Q: What does SevenNet-0+D3(BJ) (machine-learned potential) give for CdZn3SnO6 (R3m)?
A: The elastic constant C44 is 29.70 GPa, the Poisson's ratio (Voigt–Reuss–Hill average) is 0.393, the polycrystalline P-wave velocity is 5.391 km s⁻¹, the polycrystalline transverse sound velocity is 2.261 km s⁻¹ and the Debye temperature from elastic wave velocities is 324.7 K.

Q: What does DD-r²SCANH give for WAlO4 (C2/m) (+2% biaxial strain in the (001) plane, other dimensions held)?
A: The computed direct band gap is 2.852 eV.

Task: estimate the HSE06 result for ilmenite zinc tin trioxide.
Answer: computed direct band gap 3.435 eV
Measurements on ZnSnO3 (R-3) find a band gap of 3.7 eV (powder, optical absorption).

Task: estimate the r²SCAN result for Hf4PtZn (P4/mmm).
Answer: mass density 13.91 g/cc, average nearest-neighbour interatomic distance 2.881 Å, unit-cell edge length a 3.268 Å, cell length c 10.90 Å and average of the 8 shortest interatomic distances from the Zn site 2.892 Å